Calculations on triclinic Na19Sm13Bi8O40 (P1) with r2SCAN+rVV10 yield an energy of formation of -2.42 eV/atom.

With DFT-r2SCAN, we obtain for monoclinic Fe2GeSi (P2_1) an energy of formation of -0.05 eV/atom.

Calculations on In2WN2 (P-6m2) with DFT-r2SCAN yield an energy of formation of -0.28 eV/atom.

With DFT-r2SCAN, we obtain for orthorhombic LaO2 (Cmcm) an energy of formation of -2.82 eV/atom.

With DFT-r2SCAN, we obtain for MgRu (P1) an energy of formation of -0.06 eV/atom.

Calculations on monoclinic Sr4CaSi2 (C2/m) with DFT-r2SCAN yield an energy of formation of -0.41 eV/atom.

With DFT-r2SCAN, we obtain for monoclinic WNiCu2 (Pm) an energy of formation of 0.03 eV/atom.

In experiments on SrSiO3 (C2/c), the formation enthalpy is -390.09 kcal/mol (298 K). With DFT-r2SCAN, we obtain for SrSiO3 (Pm-3m) an energy of formation of -2.99 eV/atom.

Calculations on orthorhombic BeGa2GeN4 (Pna2_1) with DFT-r2SCAN yield an energy of formation of -0.69 eV/atom.

Calculations on rhombohedral CuSc3O6 (R-3) with DFT-r2SCAN yield an energy of formation of -3.01 eV/atom.

With DFT-r2SCAN, we obtain for tetragonal Mn4Zn3Ga2 (I4/mmm) an energy of formation of -0.07 eV/atom.

Calculations on Ti4VMoC3N3 (P63/mmc) with DFT-r2SCAN yield an energy of formation of -1.25 eV/atom.

With DFT-r2SCAN, we obtain for monoclinic Mn4AlSnGe (Cm) an energy of formation of -0.10 eV/atom.

Calculations on V(OH)2 (P-3m1) with r2SCAN+U yield an energy of formation of -1.53 eV/atom.

With DFT-r2SCAN, we obtain for orthorhombic Ca2LuY2Co5C5 (Pmmm) an energy of formation of -0.20 eV/atom.

Calculations on triclinic ZrNb2O5 (P-1) (no spin) with DFT-r2SCAN yield an energy of formation of -2.94 eV/atom.

Calculations on LaYTiO5 (Pnma) with r2SCAN+rVV10 yield an energy of formation of -3.75 eV/atom.

With DFT-r2SCAN, we obtain for K2ZnP (R-3m) an energy of formation of -0.37 eV/atom.

With r2SCAN+rVV10, we obtain for triclinic Au3IrOF4 (P1) an energy of formation of -0.95 eV/atom.

Calculations on orthorhombic WBi3 (Cmce) with r2SCAN+rVV10 yield an energy of formation of 0.08 eV/atom.

With r2SCAN+U, we obtain for orthorhombic YNiBO4 (Pnma) an energy of formation of -2.77 eV/atom.

As measured, LaCoO3 (R-3c) has a formation enthalpy of -1232 kJ/mol (powder, 298.15 K, acid solution calorimetry). With r2SCAN+U, we obtain for monoclinic LaCoO3 (C2/c) an energy of formation of -2.54 eV/atom.

Calculations on monoclinic NbMnAuSnSi (C2/m) with DFT-r2SCAN yield an energy of formation of -0.36 eV/atom.

Calculations on tetragonal Cu2Au2TiO4 (P4_2/n) with r2SCAN+U yield an energy of formation of -1.14 eV/atom.